First-principles data

We ran LDA on ScInAlN3 [P3m1] and found that its shear modulus (Hill average) is 134.8 GPa, its Young's modulus (Hill average) is 337.5 GPa, its elastic constant C11 is 428.3 GPa, its elastic constant C12 is 142.6 GPa and its elastic constant C13 is 109.8 GPa.
When open-framework silicon (Si24) is calculated with SCC-DFTB (tight binding), the shear modulus (Hill average) is 49.57 GPa, the Young's modulus (Hill average) is 124.5 GPa, the energy relative to the Ia-3 structure is -73.62 meV/atom, the Poisson's ratio (Hill average) is 0.256 and the Vickers hardness (empirical estimate) is 7.485 GPa. Measurements on Si (Fd-3m) find a shear modulus of 66.5 GPa, a Poisson's ratio of 0.279 and a Vickers hardness of 12 GPa. Measurements on Si (phase not stated) find a Young's modulus of 160 GPa (polycrystal, microscale structure).
We ran SevenNet-0+D3(BJ) (machine-learned potential) on MgZnCl4 [P2/m] and found that its shear modulus (Hill average) is 11.35 GPa, its Young's modulus (Hill average) is 28.98 GPa and its Poisson's ratio (Hill average) is 0.276.
We ran PBEsol on pyrochlore cadmium pyroantimonate and found that its shear modulus (Hill average) is 85.69 GPa, its Young's modulus (Hill average) is 220.0 GPa, its elastic constant C11 is 277.9 GPa, its elastic constant C12 is 115.3 GPa and its elastic constant C44 is 88.76 GPa.
We ran MACE-MPA-0 (machine-learned potential) on SrSi$_{2}$ (strontium disilicide) [#166] and found that its shear modulus (Hill average) is 34.40 GPa, its Young's modulus (Hill average) is 85.85 GPa, its elastic constant C11 is 113.5 GPa, its elastic constant C12 is 44.16 GPa, its elastic constant C13 is 20.52 GPa and its elastic constant C33 is 114.8 GPa.
We ran PET-OMat-S (machine-learned potential) on HfZrMo$_{4}$N$_{6}$ [#156] and found that its shear modulus (Hill average) is 176.8 GPa, its Young's modulus (Hill average) is 440.3 GPa, its elastic constant C11 is 438.1 GPa, its elastic constant C12 is 144.2 GPa, its elastic constant C13 is 217.4 GPa and its elastic constant C33 is 637.0 GPa.
We ran PBEsol on GaAlAsBi [#24] and found that its shear modulus (Hill average) is 29.70 GPa, its Young's modulus (Hill average) is 75.37 GPa, its Poisson's ratio (Hill average) is 0.269, its longitudinal speed of sound in a polycrystal is 3.999 km/s, its transverse speed of sound in a polycrystal is 2.250 km/s and its elastic Debye temperature is 248.7 K.
We ran rev-vdW-DF2 on 2H-tungsten diselenide and found that its shear modulus (Hill average) is 37.73 GPa, its Young's modulus (Hill average) is 90.67 GPa, its elastic constant C11 is 191.4 GPa, its elastic constant C12 is 38.27 GPa and its elastic constant C13 is 11.51 GPa. As measured, WSe2 (P63/mmc) has a Young's modulus of 258.6 GPa (monolayer).
When TiWCN [P3m1] is calculated with PET-MAD-S 1.6 (machine-learned potential), the shear modulus (Hill average) is 161.0 GPa, the Young's modulus (Hill average) is 406.3 GPa, the elastic constant C11 is 501.3 GPa, the elastic constant C12 is 143.4 GPa, the elastic constant C13 is 169.6 GPa and the elastic constant C33 is 610.0 GPa.
We ran PET-OMat-S (machine-learned potential) on FeZnB8 [C2/m] and found that its shear modulus (Hill average) is 105.7 GPa, its Young's modulus (Hill average) is 266.1 GPa, its Poisson's ratio (Hill average) is 0.258, its longitudinal speed of sound in a polycrystal is 8.758 km/s, its transverse speed of sound in a polycrystal is 5.000 km/s and its elastic Debye temperature is 821.8 K.
When CdZnSe$_{2}$ [#156] is calculated with PET-OMAD-S (machine-learned potential), the shear modulus (Hill average) is 19.68 GPa, the Young's modulus (Hill average) is 52.79 GPa, the elastic constant C11 is 79.94 GPa, the elastic constant C12 is 43.51 GPa, the elastic constant C13 is 37.82 GPa and the elastic constant C33 is 100.9 GPa.
When Te (tellurium) [#123] is calculated with PET-OMAD-S (machine-learned potential), the shear modulus (Hill average) is 6.11 GPa, the Young's modulus (Hill average) is 17.62 GPa, the Poisson's ratio (Hill average) is 0.441, the longitudinal speed of sound in a polycrystal is 2.917 km/s, the transverse speed of sound in a polycrystal is 0.948 km/s and the elastic Debye temperature is 102.1 K. When Te (P3121) is measured, the shear modulus is 15.7 GPa (291 K), the Young's modulus is 41 GPa and the Debye temperature is 153 K (low temperature limit). When Te (P3221) is measured, the transverse speed of sound is 1.41 km/s (polycrystal, 98% dense, ultrasonic pulse-echo). When Te (hexagonal, P3121) is measured, the Poisson's ratio is 0.33 and the longitudinal speed of sound is 2610 m/s, or 2.61 km/s (293 K).